Compound  Symmetry  Case  Functional  Remark  Result  expt.
ScSbSe3  -  nanosheet, under an in-plane biaxial strain of -0.8%  r²SCAN  -  wavenumber of the lowest-lying optical phonon at the Brillouin zone centre (negative if imaginary) 55.07 1/cm  -
orthorhombic Hf4Ti2SiGe3  Amm2  uniaxial strain ∥ [100]: +2.4%  r²SCAN  -  cell volume per atom 17.9 Å³ per atom  -
tetragonal Mg5Ru4In  P4/mmm  -  r2SCAN+SOC  -  E_form 0.15 eV per atom  -
rhombohedral CaLaIr3Rh  R-3m  -  PET-MAD-S 1.6 (machine-learned potential)  -  elastic stiffness constant C44 49.27 GPa; Poisson's ratio (Voigt–Reuss–Hill average) 0.349; isotropic aggregate V_P 4.175 km s⁻¹; v_t (polycrystal) 2.008 km s⁻¹; θ_D^el 254.4 K  -
rhombohedral YAlCO  R-3m  ε = -2.4% along [11-20], all other strain components zero  HSE06  -  calculated VBM–CBM gap 1.13 eV  -
Sc3Zn4  I4/mmm  -  BLYP  doubtful: it includes the strain energy of another functional's geometry  E_form -0.19 eV per atom  -
InSb  P63/mmc  on the lattice of InAs  HSE06  -  calculated VBM–CBM gap 0.00 eV  unstrained InSb (sphalerite, F-43m): band gap = 0.18 eV (at Γ)
tetragonal Mg3Hg2S4Se  I-4m2  -  PET-OMat-S (machine-learned potential)  -  elastic stiffness constant C44 24.45 GPa; Poisson's ratio (Voigt–Reuss–Hill average) 0.347; isotropic aggregate V_P 4.053 km s⁻¹; v_t (polycrystal) 1.962 km s⁻¹; θ_D^el 223.7 K  -
tetragonal SrCuAs  P4/nmm  -  SevenNet-0 (machine-learned potential)  -  E_form -0.72 eV per atom  -
rhombohedral PtAuAg2  R-3m  ε = +2.4% along [0001], all other strain components zero  PET-MAD-S 1.6 (machine-learned potential)  -  energy relative to the unstrained structure 5.370 meV/atom; uniaxial stress σ (positive in tension) 4.160 GPa  -
monoclinic AgCuO2  P2_1/c  -  r²SCAN  -  length of lattice vector a 5.825 angstrom; unit-cell parameter b 3.269 angstrom; lattice parameter c 5.120 angstrom; calculated density 7.300 g cm⁻³; avg. NN distance r_NN 1.933 angstrom; β (conventional cell) 108.4 °  -
orthorhombic RuRhNiCo  Cmm2  -  PBEsol  -  calculated density 10.78 g cm⁻³; avg. NN distance r_NN 2.506 angstrom; length of lattice vector a 2.664 angstrom; unit-cell parameter b 4.360 angstrom; lattice parameter c 8.528 angstrom; average of the 10 shortest interatomic distances from the Co site 2.560 angstrom  -
tetragonal BaYFe2O5  P4/mmm  -  r²SCAN  doubtful  E_form -2.56 eV per atom  -
Co3GeTe4  I-42m  no spin  optPBE-vdW  doubtful: it includes the strain energy of another functional's geometry  ΔE vs. the FM-initialized calculation -24.47 meV per Co atom  -
tetragonal MoWO6  P4mm  ε = -2.4% along [110], all other strain components zero  r²SCAN  -  avg. NN distance r_NN 1.799 angstrom; min. Mo–1NN distance 1.704 angstrom; d_max from Mo to its first coordination shell 1.907 angstrom  -
tetragonal K2PbBr6  I4/m  -  r²SCAN  -  optical transition energy (median) 6.081 eV  -
La2TeS  R-3m  -  r²SCAN  -  cell volume per atom 29.7 Å³ per atom  -
VSiC2  P3m1  -1% uniaxial strain along [11-20]  r²SCAN  -  length of lattice vector a 3.110 angstrom; lattice parameter c 15.63 angstrom; calculated density 3.946 g cm⁻³; avg. NN distance r_NN 1.896 angstrom; min. V–1NN distance 1.901 angstrom; d_max from V to its first coordination shell 2.037 angstrom  -
monoclinic Ba6As3P  Cm  -  HSE06  doubtful: it includes the strain energy of another functional's geometry  E_form -1.21 eV per atom  -
orthorhombic C5H5BrClN  Pca2_1  external pressure of 1 GPa  r²SCAN  -  CBM effective mass 2.93 m_e  -
NaMnO2  P2/c  +0.75% uniaxial strain along [001]  PBEsol  -  cell volume per atom 10.7 Å³ per atom  unstrained NaMnO2 (C2/m): volume = 10.70 Å³/atom (diffraction)
orthorhombic MoCoNi2Si5  Imm2  -  PET-OMat-S (machine-learned potential)  -  E_form -0.30 eV per atom  -
ZrTi6C2N5  Cm  -2% uniaxial strain along [010]  r²SCAN  -  cell volume per atom 10.0 Å³ per atom  -
Ta3CuAu2Zn6  Cmmm  -  r2SCAN+rVV10  -  D(E) averaged from about 0.4 eV below to about 0.4 eV above E_F 0.344 states/eV per atom  -
cubic K2HfRuO6  Fm-3m  -  r2SCAN-L  -  D(E) averaged from about 0.2 eV below to about 0.2 eV above E_F 0.404 states/eV per atom; spin polarisation in the vicinity of the Fermi level 66.60 %; maximum atom-resolved spin moment 1.171 μB  -
hexagonal Ru9Al  P-6m2  -  PBEsol  -  D(E) averaged from about 0.2 eV below to about 0.2 eV above E_F 0.776 states/eV per atom  -
tetragonal BeMg4Se5  I-4  -  PBEsol  -  cell volume per atom 24.0 Å³ per atom  -
orthorhombic Hf2WNi4Ge4  Immm  -  r²SCAN  -  D(E) averaged from about 0.4 eV below to about 0.4 eV above E_F 0.564 states/eV per atom  -
monoclinic Ba2Ir2Al7Sn  P2/m  -  PBEsol  -  E_form -0.46 eV per atom  -
Ag12Sn3Au  Fmm2  -  HSE06  -  E_form -0.03 eV per atom  -
tetragonal Li3SbO4  I4/mmm  -  SevenNet-0 (machine-learned potential)  -  compression modulus 77 GPa  -
alpha-CdP2  -  biaxially strained by +2% in the (100) plane, cell otherwise fixed  optB88-vdW  -  CBM effective mass 0.56 m_e  -